Calculated properties

When S substituting for Te (3-fold site) in a sheet of Sb2Te3 (1 in 36) is calculated with LDA, the computed maximum gap around the Fermi energy is 0.648 eV and the computed energy separation between the highest filled and lowest empty states is 0.648 eV.
When an oxygen substitutional on sulfur (O_S) in Li₂PbS₂Se₂Sn [C2, #5] (1/8 substitution) is calculated with HSE06, the computed maximum gap around the Fermi energy is 2.488 eV and the computed energy separation between the highest filled and lowest empty states is 2.488 eV.
We ran HSE06 on a ruthenium substitutional on scandium (Ru_Sc) in B1 scandium(III) nitride (1/16 substitution) and found that its computed maximum gap around the Fermi energy is 0.853 eV, its computed energy separation between the highest filled and lowest empty states is 0.000 eV, its total magnetic moment per cell is 1 μB and its highest spin moment of any atom is 0.775 μB. Experiment gives undoped ScN (Fm-3m) a band gap of 0.9 eV.
We ran r2SCAN+rVV10 on GeMg₃N₈Si₄ [C2, #5] and found that its computed maximum gap around the Fermi energy is 1.231 eV and its computed energy separation between the highest filled and lowest empty states is 0.270 eV.
We ran r2SCAN+rVV10 on In substituting for Ga in AgCd2GaTe4 [I-42m] (1 in 4) and found that its computed maximum gap around the Fermi energy is 0.924 eV and its computed energy separation between the highest filled and lowest empty states is 0.924 eV.
We ran HSE12 on Cd₂S₃SeZn₂ [Amm2, #38] and found that its computed maximum gap around the Fermi energy is 2.393 eV and its computed energy separation between the highest filled and lowest empty states is 2.393 eV.
When Sn substituting for Ge in ZnGePAs [I212121] (1 in 8) is calculated with LC-ωPBE, the computed maximum gap around the Fermi energy is 5.912 eV and the computed energy separation between the highest filled and lowest empty states is 5.912 eV.
When I substituting for Cl (site 3 of 4) in SrCl4 [P-1] (1 in 24) is calculated with PBEsol0, the computed maximum gap around the Fermi energy is 4.230 eV and the computed energy separation between the highest filled and lowest empty states is 4.230 eV.
When a germanium substitutional on boron (Ge_B) in BBaF₃O [P2₁/c, #14] (1/8 substitution) is calculated with DD-RSH-CAM (remark: doubtful), the computed maximum gap around the Fermi energy is 5.206 eV.
We ran HSE06 on vanadium(III) oxyfluoride [Pnma, #62] and found that its computed maximum gap around the Fermi energy is 3.057 eV, its computed energy separation between the highest filled and lowest empty states is 3.057 eV and its highest spin moment of any atom is 1.702 μB.
When an indium substitutional on lead (In_Pb) (site 1 of 2) in Pb₃S₂Te [C2/c, #15] (1/18 substitution) is calculated with HSE06, the computed maximum gap around the Fermi energy is 0.365 eV and the computed energy separation between the highest filled and lowest empty states is 0.000 eV.
When an indium substitutional on cadmium (In_Cd) in CdHgMg₂Se₄ [P3m1, #156] (1/4 substitution) is calculated with HSE06, the computed maximum gap around the Fermi energy is 1.109 eV and the computed energy separation between the highest filled and lowest empty states is 0.000 eV.
When Ca substituting for Ba in Ba2InTaO6 [Fm-3m] (12.5% Ca) is calculated with HSE06, the computed maximum gap around the Fermi energy is 5.841 eV and the computed energy separation between the highest filled and lowest empty states is 5.841 eV.
When a ruthenium substitutional on tantalum (Ru_Ta) (6-fold site) in HLiO₇SrTa₂ [Ama2, #40] (dopant: Ru, 25%) is calculated with HSE06 (remark: doubtful), the computed maximum gap around the Fermi energy is 1.088 eV.
We ran DD-PBE0 on a neutral fluorine-site vacancy (V_F) in F₆Mg₂Pb [P3̄1m, #162] (supercell of 27 atoms) and found that its computed maximum gap around the Fermi energy is 4.653 eV, its computed energy separation between the highest filled and lowest empty states is 3.322 eV, its total magnetic moment per cell is 1 μB and its highest spin moment of any atom is 0.281 μB.
When a neutral chlorine-site vacancy (V_Cl) in caesium manganese chloride [Pm3̄m, #221] (supercell of 40 atoms) is calculated with PBEsol, the computed maximum gap around the Fermi energy is 2.129 eV and the computed energy separation between the highest filled and lowest empty states is 0.000 eV.
We ran HSE06 on a tantalum substitutional on niobium (Ta_Nb) in lithium niobite [R3m, #160] (1/13 substitution) and found that its computed maximum gap around the Fermi energy is 2.459 eV and its computed energy separation between the highest filled and lowest empty states is 2.459 eV.
When a neutral tellurium-site vacancy (V_Te) (next to 2 Cd and 2 Mg) in Cd₂HgMgTe₄ [Amm2, #38] (supercell of 32 atoms) is calculated with HSE06, the computed maximum gap around the Fermi energy is 1.377 eV and the computed energy separation between the highest filled and lowest empty states is 1.377 eV.
We ran HSE06 on a silicon substitutional on gallium (Si_Ga) (site 1 of 2) in AlAs₃Ga₂ [P31m, #157] (1/12 substitution) and found that its computed maximum gap around the Fermi energy is 1.186 eV and its computed energy separation between the highest filled and lowest empty states is 0.000 eV.
When YVO4 [C2/c] is calculated with HSE06, the computed maximum gap around the Fermi energy is 4.345 eV and the computed energy separation between the highest filled and lowest empty states is 4.345 eV. Experiment gives YVO4 (zircon, I41/amd) a band gap of 3.8 eV (single crystal, optical absorption and reflectance).
We ran HSE06 on a neutral Sn-on-Se antisite (next to 1 Sn and 2 Te) in a sheet of Sn2TeSe6 (27-atom cell) and found that its computed maximum gap around the Fermi energy is 1.274 eV and its computed energy separation between the highest filled and lowest empty states is 1.274 eV.
We ran DD-RSH-CAM on B₂BaFe₂O₇ [R32, #155] (remark: not the ground state) and found that its computed maximum gap around the Fermi energy is 7.215 eV, its computed energy separation between the highest filled and lowest empty states is 7.215 eV and its highest spin moment of any atom is 4.237 μB.
We ran HSE06 on BaO₁₂Sr₃Zr₄ [Pm, #6] and found that its computed maximum gap around the Fermi energy is 5.145 eV and its computed energy separation between the highest filled and lowest empty states is 5.145 eV.
When La₂MgO₆V [R3̄, #148] is calculated with HSE06 (remark: doubtful), the computed maximum gap around the Fermi energy is 2.795 eV.